Computed values

formula & space group & functional & V/N [A^3/atom] & observed \\
\hline
TiZrGe₂Si₂ & C2 & PET-OMat-S (machine-learned potential) & 16.5 & - \\
Al & Fm-3m & EAM (force field) & 16.6 & volume 16.60 Å³/atom (diffraction) \\
HfSSe & P3m1 & DFT-LDA & 21.9 & - \\
InGa2Al2P5 & R3m & DFT (PBE) & 22.1 & - \\